First-principles data

Q: What does r2SCAN give for PdPuOTe2 (P4/nmm)?
A: The plasma energy is 3.83 eV, the vF,rms is 3.45 ×10⁵ m/s, the ρλ is 18.0 ×10⁻¹⁶ Ω m², the minimum plasma frequency is 1.02 eV, the maximum plasma energy ħω_p is 4.64 eV and the ρλ product along the best axis is 13.2 ×10⁻¹⁶ Ω m².

Task: estimate the HSE06 result for WTlOCl4 (C2/m, #12).
Answer: maximum magnitude of the atomic-sphere moment μ(W) 0.40 Bohr magnetons

Q: What does r2SCAN give for intermetallic Ta3RuRh2 (P4/mmm, #123)?
A: The reflectance (λ = 450 nm) is 55 %, the reflectance (λ = 550 nm) is 54 %, the reflectance (λ = 633 nm) is 53 % and the reflectance (λ = 650 nm) is 52 %.

Task: estimate the r2SCAN result for Hf4NiGe4 (C2/m).
Answer: Hf 5d PDOS at EF (states/eV/Hf atom) 0.70, Ni 3d PDOS at EF (states/eV/Ni atom) 0.83, Ge 4s PDOS at EF (states/eV/Ge atom) 0.011 and Ge 4p PDOS at EF (states/eV/Ge atom) 0.12

Task: estimate the r2SCAN result for zinc iodate (P2_1, #4).
Answer: rigidity modulus 19.8 GPa, modulus of elasticity in tension 50.3 GPa, Poisson's ratio 0.27, mass density 5.15 g/cm³, bulk modulus (K) 28.1 GPa and universal anisotropy 2.2
Experimentally, it has a bulk modulus of 21.6 GPa (powder, high-pressure X-ray diffraction). Experimentally, Zn(IO3)2 (phase not stated) has a density of 5.063 g/cm³ (278 K).

Q: What does r²SCAN+rVV10 give for Rb2Pa2NpSe6 (rubidium protactinium neptunium selenide) (C2/m, #12)?
A: The energy offset ΔE to the next same-spin valence band is 0.04 eV.

Task: estimate the r2SCAN result for EuGdH4 (europium gadolinium hydride) (P4/mmm, #123).
Answer: reflectance (λ = 450 nm) 14 %, reflectance (λ = 550 nm) 15 %, reflectance (λ = 633 nm) 17 % and reflectance (λ = 650 nm) 18 %

Q: What does r2SCAN give for intermetallic YCuAl2 (R-3m, #166)?
A: The volume-specific absorption cross-section σ_abs/V of a small sphere in H₂O (400–700 nm) is 14 μm²/μm³ and the volume-specific absorption cross-section σ_abs/V of a small sphere in H₂O (700–1350 nm) is 6.0 μm²/μm³.

Q: What does r2SCAN give for Ti5MoNi4 (P4/mmm)?
A: The bulk modulus is 167 GPa.

Q: What does r2SCAN give for intermetallic CaSc2Pd4Zn (R-3m, #166)?
A: The CIELAB lightness L* is 71, the CIELAB a* (+ red, − green) is -3, the CIELAB b* is 4 and the C*ab is 5.

Task: estimate the r2SCAN result for intermetallic Y3NiPt2 (P2_1/m, #11).
Answer: interband part of Im ε(ω) at a photon energy of 3 eV 11 and interband part of Im ε(ω) at a photon energy of 5 eV 7.1

Q: What does r²SCAN+U give for TiV2O6 (titanium vanadium oxide) (Cm, #8)?
A: The bulk modulus is 151 GPa.

Task: estimate the r2SCAN result for intermetallic TiNiZn2 (I4/mmm, #139).
Answer: volume-specific absorption cross-section σ_abs/V of a small sphere in H₂O (400–700 nm) 14 μm²/μm³ and volume-specific absorption cross-section σ_abs/V of a small sphere in H₂O (700–1350 nm) 5.6 μm²/μm³

Q: What does r2SCAN give for Ti2Y2Ge2C (I4/mmm, #139)?
A: The d ln μ/d ln V of the magnetic moment μ is 0.78 and the bulk modulus (K) is 107 GPa.

Task: estimate the HSE06 result for K2Th2PuTe6 (potassium thorium plutonium telluride) (C2/m, #12).
Answer: theoretical Eg 0.42 eV

Task: estimate the r2SCAN result for HfPdAl2 (Cmcm).
Answer: main component Vzz of the EFG tensor at Hf -10.0 ×10²¹ V/m², η of the EFG at Hf 0.42, magnitude of CQ(Hf) 816 MHz, highest zero-field quadrupole resonance frequency of the Hf nuclei 172 MHz, main component Vzz of the EFG tensor at Pd 6.54 ×10²¹ V/m² and η of the EFG at Pd 0.22

Task: estimate the r²SCAN+U+rVV10 shifted to the HSE06 gap result for WRb2SCl5 (I4mm, #107).
Answer: theoretical absorption onset energy minus bandgap 0.37 eV, photon energy at which the direct absorption coefficient reaches 10 μm⁻¹ 2.89 eV, optical absorption coefficient for vertical transitions at a wavelength of 589 nm 0.00 per μm and ideal solar cell efficiency η (thickness L = 0.5 μm, direct absorption) 12.5 %

Q: What does r2SCAN give for Mg3Ga13 (Amm2)?
A: The unscreened intraband plasma energy is 6.99 eV, the smallest eigenvalue of the unscreened plasma frequency tensor is 6.83 eV, the lowest bulk plasmon energy is 13.62 eV, the localised surface plasmon Q factor (−ε1/ε2) for 633 nm light is 2.2, the solar absorptance of an opaque sample is 10 % and the daylight transmittance of a 10 nm film is 9 %.

Q: What does r2SCAN give for K2Re3Se6 (potassium rhenium selenide) (C2/c, #15)?
A: The conduction-band effective mass is 1.80 m₀.

Task: estimate the r2SCAN result for intermetallic Mg2PdBi (Pmma, #51).
Answer: main component Vzz of the EFG tensor at Pd -2.58 ×10²¹ V/m², η of the EFG at Pd 0.55, magnitude of CQ(Pd) 41.1 MHz, highest zero-field quadrupole resonance frequency of the Pd nuclei 11.7 MHz, main component Vzz of the EFG tensor at Bi 35.2 ×10²¹ V/m² and η of the EFG at Bi 0.97

Q: What does r²SCAN+rVV10 give for Rb2CeSnSe4 (rubidium cerium tin selenide) (P2/m, #10)?
A: The effective mass of electrons along the crystallographic b axis is 5.7 m₀.

Task: estimate the r2SCAN result for intermetallic BaHg2Tl2 (P4_2/mnm, #136).
Answer: Ba 5p orbital occupancy per atom 6.0, occupied Ba 5p band centre relative to EF -14.39 eV, Hg 5d orbital occupancy per atom 9.9, occupied Hg 5d band centre relative to EF -7.52 eV, Tl 6s orbital occupancy per atom 1.6 and occupied Tl 6s band centre relative to EF -6.05 eV

Q: What does r2SCAN give for Mg11Cu4Zn9 (Cmmm)?
A: The plasma energy is 5.85 eV, the vF,rms is 8.76 ×10⁵ m/s, the ρλ is 13.5 ×10⁻¹⁶ Ω m², the minimum plasma frequency is 5.21 eV, the maximum plasma energy ħω_p is 6.76 eV and the ρλ product along the best axis is 10.8 ×10⁻¹⁶ Ω m².

Task: estimate the HSE06 result for PbAtBr2 (C2/m, #12).
Answer: theoretical Eg 2.10 eV

Q: What does r²SCAN+rVV10 give for Tl3CeY2Te6 (thallium cerium yttrium telluride) (C2/m, #12)?
A: The heat of formation is -1.24 eV atom⁻¹.

Task: estimate the r²SCAN+rVV10 result for Ba8As5Te (I-4, #82).
Answer: ρλ figure of merit along the worst transport axis 64.5 ×10⁻¹⁶ Ω m²

Q: What does r2SCAN give for intermetallic Ti3Ru2Rh (P4/mmm, #123)?
A: The heat of formation is -0.82 eV atom⁻¹.

Q: What does r2SCAN give for YMg2Si2 (yttrium magnesium silicide) (P4/mmm, #123)?
A: The Y 4d PDOS at EF (states/eV/Y atom) is 0.57 and the Si 3p PDOS at EF (states/eV/Si atom) is 0.33.

Q: What does r²SCAN+rVV10 give for C7H12ClCuN5O6 (P-1, #2)?
A: The saturation magnetic polarisation Js is 0.039 T.

Q: What does r2SCAN give for Hf2Bi (C2/m)?
A: The bulk modulus is 103 GPa.

Task: estimate the r2SCAN result for SmYb4O10B3 (Cm, #8).
Answer: average Sm Bader charge 2.18 e, average Yb Bader charge 1.67 e, average B Bader charge 2.38 e and average O Bader charge -1.60 e

Q: What does HSE06 give for Na2RbBN2 (I4/mmm, #139)?
A: The theoretical minimum direct band gap is 3.69 eV and the theoretical band-gap energy (incl. SOC) is 3.19 eV.